| Formula | Symmetry | Case | Functional | Volume per atom [Å³/atom] | experiment |
|---|---|---|---|---|---|
| MgPd5P (magnesium palladium phosphide) | P4/mmm | - | DFT (r2SCAN) | 15.1 | - |
| KICl | P1 | - | DFT (PBEsol) | 39.4 | - |
| InAl3As2Sb2 | R3m | +1.5% biaxial strain in the (0001) plane | DFT-LDA | 27.2 | - |
| Ir4Sb4TeSe3 | R3 | - | mBEEF | 20.0 | - |
| Ti-Pd-Zn compound TiPd5Zn | P4/mmm | - | PET-OMat-S (machine-learned potential) | 15.9 | - |
| ZrGe (zirconium germanide) | Cmcm | - | r2SCAN+SOC | 18.8 | - |
| Nb-W-Mo compound NbW4Mo | C2/m | +3% uniaxial strain along [010] | vdW-DF2 | 17.5 | - |
| Ba2MgSeO6 | Fm-3m | - | DFT (PBEsol) | 12.5 | - |
| PbSnSeTe | R-3m | - | PET-OMat-S (machine-learned potential) | 31.4 | - |
| Ta-Mo-Au compound TaMoAu2 | Cmmm | - | DFT (r2SCAN) | 16.8 | - |
| CdPbF6 | R-3 | - | DFT-LDA | 14.0 | - |
| CSi3 | P-3m1 | - | GFN1-xTB (tight binding) | 16.3 | - |
| YSc2Al2N5 (yttrium scandium aluminum nitride) | I4/mmm | - | DFT (PBEsol) | 11.0 | - |
| YScZn4 | C2/m | - | PET-OMat-S (machine-learned potential) | 18.6 | - |
| InSbSe3 | Cmc21 | -1.5% uniaxial strain along [100] | r2SCAN+D3(BJ) | 26.6 | - |
| SbB3N4 | P-4m2 | - | DFT (PBEsol) | 8.1 | - |
| CaCuSb (calcium copper antimonide) | P4/nmm | - | SevenNet-l3i5 (machine-learned potential) | 23.3 | CaCuSb (P63/mmc): volume = 23.29 Å³/atom (diffraction) |
| SrAuSi (strontium gold silicide) | P-6m2 | - | HSEsol | 23.9 | - |
| KSe (potassium selenide) | Immm | - | DFT (PBEsol) | 35.8 | - |
| ordered Cd0.75Zn0.25Se | R3m | - | DFT (r2SCAN) | 27.3 | - |
| ordered Mg0.5Cd0.5Te | P-4m2 | -1.2% biaxial strain in the (001) plane | SG4 | 33.5 | - |
| V-Ru compound VRu3 | Pm-3m | - | optB88-vdW | 13.7 | - |
| ZrTi2O6 (zirconium titanium oxide) | Cm | at 10 GPa | DFT (r2SCAN) | 11.0 | - |
| FeGa3 | P42/mnm | - | DFT (PBEsol) | 15.4 | volume = 16.12 Å³/atom (diffraction) |
| TeO3 | R-3c | at 6 GPa | DFT-LDA | 10.5 | TeO3 (R-3c) at ambient pressure: volume = 11.35 Å³/atom (diffraction) |
| B3As2Sb | Imm2 | +2.4% biaxial strain in the (010) plane | DFT (PBEsol) | 15.6 | - |
| In2AlGaS4 (indium aluminum gallium sulfide) | I-42m | - | r2SCAN+SOC | 22.9 | - |
| Sc-Ni-Zn compound Sc3Ni2Zn | P4/mmm | - | hybrid DFT (HSE06) | 16.7 | - |
| WReS3Se | P3m1 | - | vdW-DF2 | 21.0 | - |
| Mg-Zr-Ru-Rh compound MgZrRuRh | F-43m | - | DFT-LDA | 15.4 | - |
| Ni2PtTe6 (nickel platinum telluride) | R-3 | - | DFT (PBEsol) | 22.7 | - |
| TiNi2 | Fd-3m | - | r2SCAN+rVV10 | 12.1 | - |